formula, space group, system, theory, theoretical band gap [eV], measured
Ba1 Cu2 Sn2 Y1, P-3m1, in the BaYCu2Pb2 lattice, hybrid DFT (HSE06), 0.0, -
In7 Zn5, Pmm2, -, DFT (PBEsol), 0.0, -
U2PtC2, I4/mmm, -, HISS, 0.0, "band gap 0 eV (a metal, no gap)"
Co1 Ga1 Ru1 Ta1, F-43m, under biaxial strain of +2% in the (111) plane, HISS, 0.0, -
Ga1 In3 P4, I-42m, in the In3GaAs4 lattice, r2SCAN0, 1.7, "In0.75Ga0.25P (P63mc): band gap 1.6 eV (nanostructure, 10 K, photoluminescence assigned to band-to-band emission)"
Cu1 Ni1 O2, I4122, under biaxial strain of +3% in the (100) plane, DFT (PBEsol), 0.0, Cu1 Ni1 O2 (phase not stated): band gap 2.4 eV (sol-gel film on p-Si)
LiBrI6, R-3m, -, DFT (r2SCAN), 1.1, -
Ba3 Mn2 O6 Sr1, C2, in the Ba3SrCu2O6 lattice, hybrid DFT (HSE06), 0.0, -
K3Rb3H4Cl2, C2, -, hybrid DFT (HSE06), 4.6, -
Pb3 S1 Se3 Zn1, Amm2, under an applied pressure of 2 GPa, GW (G0W0 from HSE06), 0.7, -
Nb2 O9 Si1 Y2, C2/m, -, hybrid DFT (HSE06), 1.1, -
C6 Si1 Sn7, R3m, -, DFT (PBEsol), 0.0, -
Ag1 C1 N1 O1, Pm, -, evGW0@r2SCAN, 3.5, -
Ir3 Si1, I4/mcm, under biaxial strain of -3% in the (110) plane, LAK, 0.0, -
Cr1 Ta7, R-3m, -, MS-B86bl, 0.0, -
ε-cobalt metal, P4132, under biaxial strain of -1.2% in the (001) plane, PBEsol+DMFT, 0.0, "unstrained Co (phase not stated): band gap 0 eV (a metal, no gap)"